First-principles data

formula & symmetry & system & experiment & functional & remark & result \\
\hline
stannite-type CuInMn₂Se₄ & I4̄2m & -0.5% [110] uniaxial strain & - & DFT-HSE06 & - & electron effective mass m* 0.20 m_e \\
CaMg₂N₆Na₂Si₂Sr & C2 & - & - & DFT-HSE06 & - & computed minimum direct band gap 3.887 eV \\
Nb-Ru compound Nb₂Ru₅ & R3̄m & - & - & DFT-HSE06 & - & volume 15 A^3/atom \\
Au₃C₆KN₆Pd & P312 & - & - & DFT (LDA) & doubtful: the average over energy may be far from the value at the Fermi level itself, and can even change the other way & DOS within ~0.4 eV of EF 0.330 states/eV per atom \\
Ge₅Nb₂SiW & C2 & - & - & DFT-PBEsol & - & compression modulus 174 GPa \\
scandium zirconium tantalum oxide ScZrTaO₆ & P3̄1c & in the ScTiTaO₆ lattice & - & DD-r2SCANH & - & computed energy gap 5.7 eV \\
cubic perovskite CaNbO3 & Pm-3m & - & - & optB88-vdW & - & volume 13 A^3/atom \\
GeRu₂Si & P2₁ & - & RuSi0.5Ge0.5 (alloy, P213): band gap = 0.2 eV (electrical transport) & GW (G₀W₀@PBE) & doubtful & computed minimum direct band gap 0.409 eV \\